DFT results

At the PET-MAD-S 1.6 (machine-learned potential) level, Ga2AlP3(11-20) surface [P3m1, #156] (9.7 Å film) shows a surface energy per unit area of 0.93 J/m^2.
According to HSE06, Rb2NaCoF6(110) surface [Fm-3m, #225] (6.1 Å film) has an IP of 8.44 eV.
Measurements on BiCuSeO (P4/nmm) find a = 3.921, c = 8.913 Å (298 K). According to r²SCAN, BiCuSeO [P4/nmm] has a lattice parameter a of 3.921 Å and a lattice constant c of 9.028 Å.
Measurements on the (110) surface of ZnSe (F-43m) find an electron affinity of 4.12 eV ((110) face, photoemission ionisation energy minus band gap). According to TPSS, zinc-blende ZnSe(110) surface [F-43m, #216] (12.0 Å film) has an E_vac − E_CBM of 3.77 eV.
At the PET-OMat-S (machine-learned potential) level, CrGeTe2(10-10) surface [P-3m1, #164] (7.2 Å film) shows a surface energy per unit area of 0.15 J/m^2.
Experimentally, Si0.5Ge0.5 (alloy, amorphous) has an optical gap of 1.45 eV (film, hydrogenated a-Si,Ge:H, about 50 at.% Ge, glow discharge, Tauc plot). At the r²SCAN level, zinc-blende SiGe [F-43m] shows a calculated bandgap energy of 0.81 eV.
At the HSE06 level, a sheet of MgGe5O6 shows a calculated bandgap energy of 3.22 eV.
According to PBE, a neutral vacant C site (site 4 of 4) in C4Si [R-3m, #166] (70-atom cell) (remark: doubtful: the moment doesn't fit the electron count, so bands are partly filled on this k-mesh) has a cell spin magnetic moment of 2.444 μ_B and a maximum atom-resolved spin moment of 0.321 μ_B.
At the HSE06 level, a sheet of 1T-hafnium(IV) sulfide (4 layers) shows an E_vac − E_CBM of 4.98 eV.
At the HSE06 level, a sheet of trigonal antimony(III) iodide (1 layer) shows an IP of 6.55 eV.
According to r²SCAN, Ni7Ag [Fm-3m, #225] (remark: doubtful: it includes the strain energy of another functional's geometry) has a formation enthalpy of 0.17 eV/atom.
At the revTPSS level, ordered Hf0.75Ti0.25C [Cmmm, #65] (remark: doubtful: it includes the strain energy of another functional's geometry) shows a formation enthalpy of -1.06 eV/atom.
According to PBE, Li2LuIn(110) surface [Fm-3m, #225] (9.6 Å film) has a surface energy per unit area of 0.92 J/m^2.
At the PBE level, rock-salt strontium monoxide(001) surface [Fm-3m, #225] (10.4 Å film) shows an IP of 3.57 eV.
According to PBEsol, substitutional Al on the Ga site (5-fold site) in YPtGa3 [I-4m2, #119] (1 in 15) has an energy of substitution of -0.02 eV.
According to PBEsol, a neutral Si interstitial in ordered Ge0.5Si0.5O2 [P21, #4] (24-atom cell) has a calculated maximum bandgap in the neighbourhood of the Fermi energy of 2.246 eV and a calculated highest occupied to lowest unoccupied eigenvalue gap of 1.570 eV.